Calculated properties

SrMnAs in No. 129
functional: HSE06+D3(BJ)
remark: not the ground state; doubtful: it relaxed to a cell whose proportions differ from the given one's by over 8%
mean atomic volume: 22.7 Å³/atom

Ca$_{2}$MnO$_{3}$ in No. 164
functional: optB88-vdW
highest spin magnetic moment among all atomic sites: 4.435 Bohr magnetons

MnAlF$_{5}$ in No. 71
functional: GGA-PBEsol
computed band-gap energy: 2.37 eV

Ni2STe in P-4m2, on the lattice of Cu2STe
functional: HSE06
wavenumber of the lowest-lying optical phonon at the Brillouin zone centre (negative if imaginary): 47.57 cm⁻¹

Al4NAs2Sb in I-4
functional: HSE06
mean atomic volume: 20.1 Å³/atom

CrCuTe$_{4}$ in No. 10
functional: HSE06
N(E) within ~0.2 eV of E$_{F}$: 0.186 states/eV per atom
electron spin polarization in an energy window around E$_{F}$: 22.77 %
highest spin magnetic moment among all atomic sites: 3.389 Bohr magnetons

3R-CuInO$_{2}$, [11-20] axis strained uniaxially by +1.5%
functional: r²SCAN
remark: without LO-TO splitting
highest phonon wavenumber at q = 0 (without LO–TO splitting): 669 cm⁻¹
experiment: unstrained CuInO2 (3-layer polytype, R-3m): highest zone-centre phonon 678 cm⁻¹ (powder, Raman)

CdZnTe$_{2}$ in No. 25, -1% (001) biaxial strain
functional: HSE06
remark: without LO-TO splitting
highest phonon wavenumber at q = 0 (without LO–TO splitting): 192 cm⁻¹

NbIr2Ga in I4/mmm
functional: MACE-MPA-0 (machine-learned potential)
second-order elastic constant C$_{44}$: 89.03 GPa
Voigt-Reuss-Hill Poisson ratio ν$_{VRH}$: 0.325
longitudinal wave velocity of the polycrystalline aggregate: 5.022 km/s
isotropic aggregate V$_{S}$: 2.560 km/s
Debye temperature from elastic constants: 344.4 K

CoMo$_{3}$ in No. 71
functional: LDA+SOC
magnetization M: 0.27 Bohr magnetons per atom

Ti2Pt2PbSi in P-4m2
functional: HSE06
computed direct band gap: 1.307 eV
m$_{h}$* (harmonic average over directions): 0.595 m_0

GeO$_{2}$ in No. 87
functional: GGA-PBEsol
mean atomic volume: 11.5 Å³/atom
experiment: GeO2 (P42/mnm): volume 9.26 Å³/atom (diffraction)

CsSn$_{2}$F$_{5}$ in No. 139
functional: WC
Debye temperature from elastic constants: 223.1 K

MgTiCu$_{2}$Ga$_{2}$ in No. 164
functional: HSE06
computed band-gap energy: 0.00 eV

B$_{2}$AsP in No. 8
functional: MS-B86bl
mean atomic volume: 12.8 Å³/atom

GaGeBi in R-3m
functional: MACE-MPA-0 (machine-learned potential)
bulk modulus K: 41 GPa

CH$_{5}$NO$_{2}$ in No. 7
functional: r2SCAN+D3(BJ)
lattice constant b: 4.657 Å
length of lattice vector c: 9.029 Å
ρ: 1.379 g cm⁻³
⟨d$_{NN}$⟩: 1.100 Å
∠(a, c) of the conventional cell: 90.38 °
shortest C–X distance (X in the first shell): 1.107 Å
experiment: a = 3.775, b = 4.674, c = 9.095 Å (single crystal, 200 K, single-crystal X-ray diffraction, on the paper's own axes)

TaNb2VN4 in Pmm2
functional: r²SCAN
N(E) within ~0.2 eV of E$_{F}$: 0.072 states/eV per atom

MgHg$_{5}$Se$_{4}$Te$_{2}$ in No. 156
functional: r²SCAN
mean atomic volume: 31.0 Å³/atom

Sr$_{2}$AuAg in No. 123
functional: GGA-PBEsol
Debye temperature from elastic constants: 179.1 K

AlGa$_{3}$PAsSb$_{2}$ in No. 6
functional: GGA-PBEsol
longitudinal wave velocity of the polycrystalline aggregate: 4.731 km/s
isotropic aggregate V$_{S}$: 2.695 km/s
Debye temperature from elastic constants: 305.5 K

RuCuTi2 in Fm-3m
functional: r²SCAN
computed band-gap energy: 0.00 eV

HfZrCu in No. 107
functional: GGA-PBEsol
bulk modulus K: 125 GPa

ScAlN$_{2}$ in No. 123, pressure: 6 GPa
functional: LDA
computed direct band gap: 0.557 eV

C15 TiCo$_{2}$ in No. 227
functional: r²SCAN
a-axis length: 6.578 Å
ρ: 7.735 g cm⁻³
⟨d$_{NN}$⟩: 2.460 Å
shortest Ti–X distance (X in the first shell): 2.727 Å
longest Ti–X distance (X = first-shell neighbor): 2.848 Å
experiment: a = 6.692 Å (MgCu2 type (C15))

TlCoF6 in R-3
functional: PBEsol+U
N(E) within ~0.2 eV of E$_{F}$: 0.537 states/eV per atom
electron spin polarization in an energy window around E$_{F}$: -100 %
highest spin magnetic moment among all atomic sites: 3.218 Bohr magnetons

TiAu$_{5}$ in No. 65, pressure: 15 GPa
functional: r²SCAN
wavenumber of the lowest-lying optical phonon at the Brillouin zone centre (negative if imaginary): 68.46 cm⁻¹

SrGa$_{2}$Se$_{2}$Te$_{2}$ in No. 66
functional: HSE06
wavenumber of the lowest-lying optical phonon at the Brillouin zone centre (negative if imaginary): 35.59 cm⁻¹

AgInSeTe in No. 24
functional: HSE06
a-axis length: 6.302 Å
lattice constant b: 6.417 Å
length of lattice vector c: 12.33 Å
ρ: 5.717 g cm⁻³
⟨d$_{NN}$⟩: 2.688 Å
average distance from Se to its 4 nearest neighbors: 2.667 Å

WGa in No. 63
functional: mBEEF
N(E) within ~0.2 eV of E$_{F}$: 0.609 states/eV per atom
average band velocity magnitude at E$_{F}$: 5.069 10⁵ m/s

MgHfZnGa in No. 47, lattice fixed to that of MgTiZnGa
functional: SCAN+rVV10
N(E) within ~0.2 eV of E$_{F}$: 0.299 states/eV per atom
average band velocity magnitude at E$_{F}$: 6.753 10⁵ m/s

TaW$_{2}$Mo$_{5}$ in No. 139
functional: r²SCAN
ρ(300 K): 4.6 micro-ohm cm